Computed values

[PET-OMAD-S (machine-learned potential)] rock-salt HfB: average volume per atom = 14 Å³/atom
[r2SCAN] rock-salt YSe, -2% biaxial strain in the (001) plane: D(E) averaged from about 0.2 eV below to about 0.2 eV above EF = 0.462 states/eV per atom, average electron speed at the Fermi level = 8.851 10⁵ m/s, ħω_p (directional average) = 6.681 eV, ħω_p,ab = 6.742 eV, Drude plasma energy ħω_p along the c axis = 6.557 eV, orientation-averaged ρλ product = 10.44 10⁻¹⁶ Ω m²
[PET-OMAD-S (machine-learned potential)] rock-salt PbSe, at 6 GPa: aggregate compressional wave velocity VP = 3.467 km/s, transverse sound velocity vt of the polycrystalline aggregate = 1.659 km/s, θD from the mean sound velocity = 188.1 K; vs experiment: PbSe (Fm-3m) at ambient pressure: longitudinal speed of sound 3200 m/s (300 K, ultrasonic pulse-echo), Debye temperature 138 K (200 K, calorimetric); PbSe (NaCl type, Fm-3m) at ambient pressure: transverse speed of sound 1760 m/s, or 1.76 km/s
[PET-MAD-S 1.6 (machine-learned potential)] TiHfCAs in P3m1: heat of formation = -0.9 eV per atom
[PBE] L12 ScAl3 in Pm-3m: average volume per atom = 17 Å³/atom
[PET-MAD-S 1.6 (machine-learned potential)] trigonal YOF: average volume per atom = 13 Å³/atom; vs experiment: volume 13.10 Å³/atom (diffraction)
[r2SCAN] Al5AgTa2 in P4/mmm, on the lattice of Ta2CuAl5: D(E) averaged from about 0.2 eV below to about 0.2 eV above EF = 0.481 states/eV per atom
[GW (G0W0 from PBEsol)] zinc-blende GaAs in F-43m, -1% uniaxial strain along [110]: calculated min. direct gap = 1.293 eV; vs experiment: unstrained GaAs (zincblende, F-43m): band gap 1.4 eV
[vdW-DF-cx] δ-CuTi: D(E) averaged from about 0.2 eV below to about 0.2 eV above EF = 1.142 states/eV per atom, average electron speed at the Fermi level = 4.025 10⁵ m/s
[LDA] InSnAu2 in P3m1: average electron speed at the Fermi level = 10.17 10⁵ m/s
[PET-OMAD-S (machine-learned potential)] ordered In0.5Al0.5P0.5Sb0.5 in P3m1: C44 = 22.25 GPa, ν (Hill average) = 0.298, Vickers hardness HV from an empirical formula = 4.016 GPa, aggregate compressional wave velocity VP = 4.528 km/s, transverse sound velocity vt of the polycrystalline aggregate = 2.429 km/s, θD from the mean sound velocity = 268.8 K
[r2SCAN] NbZrRuC in P-6m2: density = 8.444 g cm⁻³, mean NN distance = 2.364 Å, unit-cell parameter a = 3.145 Å, unit-cell edge length c = 13.65 Å, avg. NN distance at the Zr site (3 neighbors) = 2.302 Å
[PBEsol] MoSi2-type Ti2Pd in I4/mmm: ρλ figure of merit for basal-plane transport = 10.24 10⁻¹⁶ Ω m², ρλ product along [001] = 13.71 10⁻¹⁶ Ω m²
[PBE+rVV10L] rutile SnO2 in P42/mnm, -1.6% biaxial strain in the (001) plane: electron band mass = 0.18 m_0; vs experiment: unstrained SnO2 (P42/mnm): electron mass 0.3 m_e (density-of-states)
[PBE0] CaTiO3 in R-3: calculated min. direct gap = 6.129 eV; vs experiment: CaTiO3 (orthorhombic perovskite, Pnma): smallest direct gap 3.5 eV (Gamma-Gamma, approximate)
[PET-MAD-S 1.6 (machine-learned potential)] TaWTi2 in Fm-3m: heat of formation = 0.1 eV per atom
[r2SCAN] MoWAl6 in P4/mmm: softest optical mode frequency at q = 0 (negative if unstable) = 114.0 cm-1
[PBE] 3C-SiC in F-43m, at 4 GPa: Hill-averaged shear modulus GH = 190.7 GPa, E_Hill = 447.3 GPa, C11 = 399.6 GPa, C12 = 142.2 GPa, C44 = 248.2 GPa; vs experiment: SiC (F-43m) at ambient pressure: Young's modulus 440 GPa (polycrystal, CVD, over 99.99% dense); SiC (cubic, F-43m) at ambient pressure: C11 390 GPa; SiC (zinc blende (3C, beta), F-43m) at ambient pressure: shear modulus 192 GPa (quoted earlier experiment); SiC (β, F-43m) at ambient pressure: C12 142 GPa (single crystal, 298 K), C44 256 GPa (single crystal, 298 K)
[PBE] ZnBeS2 in P-4m2, -3.6% uniaxial strain along [001]: average volume per atom = 17 Å³/atom
[LDA] HfZrN2 in P-6m2 (remark: doubtful: it includes the strain energy of another functional's geometry): heat of formation = -2.4 eV per atom
[PBEsol] ordered K0.25Na0.75Br in Pm-3m: transverse sound velocity vt of the polycrystalline aggregate = 1.838 km/s, θD from the mean sound velocity = 198.9 K
[HSE06] ordered Si0.5Ge0.5 in P-3m1, +3% biaxial strain in the (0001) plane, other dimensions held: calculated band gap = 0.3 eV; vs experiment: Si0.5Ge0.5 (alloy, amorphous): optical gap 1.43 eV (film, hydrogenated a-Si,Ge:H, about 50 at.% Ge, magnetron sputtered, Tauc plot)
[PBE] L12 Pd3Ti (remark: doubtful): D(E) averaged from about 0.2 eV below to about 0.2 eV above EF = 0.354 states/eV per atom
[PET-OMAD-S (machine-learned potential)] rock-salt SrO in Fm-3m, at 6 GPa: aggregate compressional wave velocity VP = 6.162 km/s, transverse sound velocity vt of the polycrystalline aggregate = 3.420 km/s, θD from the mean sound velocity = 451.5 K; vs experiment: SrO (rock salt, Fm-3m) at ambient pressure: longitudinal speed of sound 5.674 km/s (single crystal, 300 K, Hill average from single-crystal constants, ultrasonic pulse), transverse speed of sound 3.43 km/s (polycrystal), Debye temperature 438.5 K (296 K, from elastic constants, Hill average of single-crystal elastic constants, ultrasonic pulse)